DFT results

1. beta-V<sub>2</sub>Mg<sub>2</sub>O<sub>7</sub>, -1% (010) biaxial strain: PET-MAD-S 1.6 (machine-learned potential) volume 12.0 Å3/atom; vs expt.: unstrained V2Mg2O7 (P-1): volume 12.13 Å³/atom (diffraction)
2. Ti<sub>2</sub>Se<sub>3</sub> (space group R-3c, rhombohedral): PET-OMat-S (machine-learned potential) volume 20.8 Å3/atom
3. SnS2 (space group Pnnm): DFT-LDA volume 23.4 Å3/atom
4. LiAgSe (space group Cmme): DFT (PBEsol) volume 21.1 Å3/atom
5. Sn<sub>2</sub>GePb<sub>5</sub> (space group Pm, monoclinic), +3% (001) biaxial strain: HSE03 volume 39.5 Å3/atom
6. Zn<sub>2</sub>MgO<sub>3</sub> (space group P6<sub>3</sub>mc, hexagonal): DFT (PBEsol) volume 11.8 Å3/atom
7. InGeAlTe<sub>3</sub> (space group P3m1, trigonal): DFT (PBEsol) volume 26.8 Å3/atom
8. LaAuO2 (space group R-3m): HSE06 hybrid DFT volume 19.3 Å3/atom
9. CsKPdGe2 (cesium potassium palladium germanide) (space group P-6m2): SOGGA volume 40.7 Å3/atom
10. InAlP2 (space group P3m1), at 2 GPa: PET-OMat-S+D3(BJ) (machine-learned potential) volume 22.2 Å3/atom
11. ScIn2AlN4 (space group I-4): PET-OMAD-S (machine-learned potential) volume 13.8 Å3/atom
12. AlB<sub>5</sub>N<sub>6</sub> (space group P3m1, trigonal), under 10 GPa: r2SCAN meta-GGA volume 6.5 Å3/atom